Simulation summary

As measured, Ga2Se2Te (I41md) has a volume of 28.26 Å³/atom (diffraction). Within optPBE-vdW, Ga2Se2Te in R3m is found to have a volume per atom of 25.0 Å³/atom.
CsAlSe2 in C2/c (on the lattice of CsGaSe2) was studied in DD-r2SCANH, where its computed smallest valence-to-conduction band gap at the same k-point equals 4.770 eV.
Within hybrid DFT (HSE06), SnHg$_{3}$S$_{4}$ in P-43m, #215 ((001) biaxial strain, ε = -1%) is found to have a computed VBM–CBM gap of 1.00 eV.
Hf$_{3}$Si$_{3}$N$_{8}$ in R3, #146 ((0001) biaxial strain, ε = +4.5%) was studied in DFT-PBEsol, where its a equals 9.565 Å, its unit-cell parameter c equals 6.521 Å, its ρ equals 7.055 g cm⁻³, its mean nearest-neighbor separation equals 1.816 Å, its shortest N–neighbor distance in the first coordination shell equals 1.719 Å and its longest N–X distance (X = first-shell neighbor) equals 1.979 Å.
Nb3W2Mo2 in R-3m was studied in DFT (r2SCAN), where its volume per atom equals 16.5 Å³/atom.
Ga$_{4}$Se$_{3}$S in Cm, #8 (Cm chemical order, 50% hetero-pairs) was studied in DFT (LDA) (remark: doubtful: it includes the strain energy of another functional's geometry), where its enthalpy of formation equals -0.61 eV/atom.
MgMn$_{4}$SeTe$_{4}$ in R3m, #160 was studied in DFT (r2SCAN), where its hole effective mass m$_{h}$* harmonically averaged over directions equals 0.316 m₀ and its largest atomic spin magnetic moment equals 4.503 μ_B.
As measured, LaCrO3 (orthorhombic, Pnma) has an optical gap of 3.4 eV (optical measurement). Within DFT (r2SCAN), orthorhombic lanthanum orthochromite in Imma is found to have a computed VBM–CBM gap of 2.40 eV.
NbPt$_{2}$Se$_{6}$ in C2/m, #12 was studied in DFT (LDA), where its density of states within about 0.2 eV of the Fermi energy equals 0.573 states/eV per atom.
PtSeS in P2/m, #10 (P2/m chemical order, 67% hetero-pairs) was studied in PET-MAD-S 1.6 (machine-learned potential) (remark: doubtful: it includes the strain energy of another functional's geometry), where its enthalpy of formation equals -0.47 eV/atom.
CsSrBi in P4/nmm (at 2 GPa) was studied in DFT (r2SCAN), where its m$_{e}$* equals 0.20 m₀.
CrNiPd$_{6}$ in P4/mmm, #123 was studied in hybrid DFT (HSE06) (remark: not the ground state), where its computed VBM–CBM gap equals 0.00 eV.
CaMnF$_{6}$ in P312, #149 was studied in rSCAN (remark: doubtful: it includes the strain energy of another functional's geometry), where its structural energy difference relative to the R-3 form equals 5.58 meV atom⁻¹.
Within hybrid DFT (HSE06), Sc$_{5}$Cu$_{4}$Al in P4/mmm, #123 (+4.5% strain along the [100] axis, no transverse cell relaxation) is found to have a computed VBM–CBM gap of 0.00 eV.
Within r2SCAN-L, CuIn$_{2}$PtO$_{6}$ in R3, #146 (same cell size and shape as CuBi$_{2}$PtO$_{6}$) is found to have a density of states within about 0.2 eV of the Fermi energy of 0.447 states/eV per atom, a spin polarisation near the Fermi level of -98.86 % and a largest atomic spin magnetic moment of 0.518 μ_B.
Within DFT-PBEsol, LiAlC in P6$_{3}$/mmc, #194 is found to have a volume per atom of 11.7 Å³/atom.
Within DFT-PBEsol, Mg$_{5}$S$_{3}$Te$_{2}$ in Immm, #71 is found to have an enthalpy of formation of -1.17 eV/atom.
Within optB88-vdW, BaRhIrSn$_{2}$ in I-4m2, #119 ((100) biaxial strain, ε = +2.4%) is found to have a density of states within about 0.2 eV of the Fermi energy of 0.418 states/eV per atom.
Within r2SCANh, SNF in P-42$_{1}$c, #114 (at 3 GPa) is found to have a computed VBM–CBM gap of 4.44 eV.
Within DFT (r2SCAN), Lu$_{2}$ZnNi$_{2}$ in Immm, #71 (-1.5% axial strain in the [100] direction) is found to have an a of 4.067 Å, a b of 5.297 Å, a unit-cell parameter c of 7.915 Å, a ρ of 10.38 g cm⁻³, a mean nearest-neighbor separation of 2.568 Å and a shortest Lu–neighbor distance in the first coordination shell of 2.758 Å.
Within DFT-PBEsol, CdHgS2 in P4/mmm is found to have a K$_{0}$ of 83 GPa.
Cs2AlGaC4O12 in P-1 (-2% uniaxial strain along [100]) was studied in mBJ, where its median energy of optical excitations equals 15.42 eV.
FeCoSi in Pnma, #62 ((010) biaxial strain, ε = +2.4%) was studied in HISS, where its computed VBM–CBM gap equals 0.00 eV.
CdHgZnS$_{3}$ in P3m1, #156 was studied in Stillinger-Weber (force field), where its volume per atom equals 23.1 Å³/atom.
Within DFT (r2SCAN), ordered Sn₀.₅Ge₀.₅Se₀.₁₂₅S₀.₁₂₅Te₀.₇₅ in Pm (-1% biaxial strain in the (001) plane) is found to have a volume per atom of 28.8 Å³/atom.
Within mBJ, Sr2AlNbO6 in P4/mmm (+1% uniaxial strain along [001]) is found to have a computed VBM–CBM gap of 1.45 eV.
Within PET-OMAD-S (machine-learned potential), Pd$_{4}$CuAg in C2/m, #12 is found to have an enthalpy of formation of -0.01 eV/atom.
Within GW (G0W0 from HSE06), InSb$_{3}$S$_{2}$Te$_{4}$ in Pm, #6 is found to have a computed smallest valence-to-conduction band gap at the same k-point of 1.135 eV.
Pt$_{7}$Pb in Fm-3m, #225 ((110) biaxial strain, ε = -1%) was studied in EAM (force field), where its volume per atom equals 16.6 Å³/atom.
Within DFT-PBEsol, VFeAs2 in Pmc21 is found to have a volume per atom of 13.9 Å³/atom.
Within HSE06+D3, C4H20B4Cl2N2O6 in P-1 (+0.8% uniaxial strain along [010]) is found to have a longest H–X distance (X = first-shell neighbor) of 1.088 Å.
Mg$_{2}$ZrNi$_{4}$Ge in P4/mmm, #123 was studied in MACE-MPA-0 (machine-learned potential), where its enthalpy of formation equals -0.28 eV/atom.